Computed values

Within PET-OMat-S (machine-learned potential), La2Zr2O7 in Fd-3m (+1% uniaxial strain along [111]) is found to have an average volume per atom of 15 A^3/atom. In the lab, unstrained La2Zr2O7 (Fd-3m) shows a volume of 14.35 Å³/atom (diffraction).
Within LDA (VWN), cubic lithium bismuthide (-2.25% uniaxial deformation along [111], cell otherwise fixed) is found to have a me* of 0.36 m₀.
Al2 In4 N5 P1 in Cm (+3.6% biaxial strain parallel to (001), zero out-of-plane strain) was studied in PET-OMAD-S (machine-learned potential), where its total energy per atom referenced to zero strain equals 33.45 meV atom⁻¹ and its mean in-plane stress (negative in compression) equals 9.193 GPa.
Hg2 Mg1 S4 Zn1 in Pmm2 was studied in DFT (PBE) (remark: doubtful: it includes the strain energy of another functional's geometry), where its ΔEf equals -0.6 eV atom⁻¹.
InGaPSb in P3m1 was studied in DFT (PBEsol), where its average volume per atom equals 27 A^3/atom.
dimanganese phosphide in P-62m (spin-unpolarized) was studied in DFT-LDA, where its ΔE vs. FM start equals -2.15 meV per Mn atom.
Within DFT (PBEsol), Ba1 O6 Sc2 Sn1 in R32 is found to have an average volume per atom of 13 A^3/atom.
Within r2SCAN+rVV10, GeSb2S4 in R3m is found to have a ΔEf of -0.3 eV atom⁻¹.
Within DFT (PBEsol), ZrSiO4 in I41/amd (-0.75% uniaxial strain along [001]) is found to have a unit-cell parameter a of 6.634 Å, a c-axis lattice parameter of 5.941 Å, a ρ_calc of 4.657 g/cm3, an avg. NN distance rNN of 1.714 Å, a shortest Zr–X distance (X in the first shell) of 2.132 Å and a first-shell Zr bond distance (max.) of 2.254 Å. In the lab, unstrained ZrSiO4 (zircon, I41/amd) shows a = 6.6, c = 5.98 Å (single crystal, high (undamaged) zircon) and a density of 4.6 g/cm³ (pycnometry).
Sn in Fd-3m (at 8 GPa) was studied in DFT (PBEsol), where its average volume per atom equals 30 A^3/atom. Measurements on Sn (Fd-3m) at ambient pressure find a volume of 34.19 Å³/atom (diffraction).
Ba2 O6 Pb1 Sn1 in P4/mmm was studied in SevenNet-0 (machine-learned potential) (remark: without LO-TO splitting), where its maximum zone-center phonon frequency (no LO-TO splitting) equals 593 cm^-1.
Ir2AgCuAl12 in P3m1 (at 15 GPa) was studied in DFT (PBEsol), where its average volume per atom equals 14 A^3/atom.
barium titanate in Amm2 (+1% equibiaxial strain in (100)) was studied in DFT (PBEsol), where its softest optical mode frequency at q = 0 (negative if unstable) equals 103.6 cm^-1, its average ε∞ equals 5.838 and its n∞ (orientational average) equals 2.416. Experimentally, unstrained BaTiO3 (P4mm) has an electronic permittivity of 5.8 (square of refractive index). Experimentally, unstrained BaTiO3 (orthorhombic, Amm2) has a refractive index of 2.395 (at 589 nm, least principal value).
Within r2SCAN+rVV10, cubic HfO2 in Fm-3m (remark: doubtful: it includes the strain energy of another functional's geometry) is found to have a ΔEf of -3.9 eV atom⁻¹. Measurements on HfO2 (monoclinic, P21/c) find a formation enthalpy of -1144.7 kJ/mol (298 K).
LaYSc2O6 in Pm (at 3 GPa) was studied in DFT (PBE), where its first-shell Sc bond distance (max.) equals 2.341 Å and its volume change equals -2.415 %.
Within DFT (PBE), Dy1 Fe1 Pd1 in Pnma is found to have an average volume per atom of 19 A^3/atom.